Computed values

Within DFT-PBEsol, the tungsten rhenium oxide WReO$_6$ (#123) (12 GPa) is found to have a volume of 13.0 Å^3/atom.
In experiments on unstrained NbO2 (I41/a), the volume is 11.69 Å³/atom (diffraction). the niobium oxide NbO$_2$ (#12) (biaxially strained by +1.5% in the (001) plane) was studied in DFT-PBE, where its volume equals 14.0 Å^3/atom.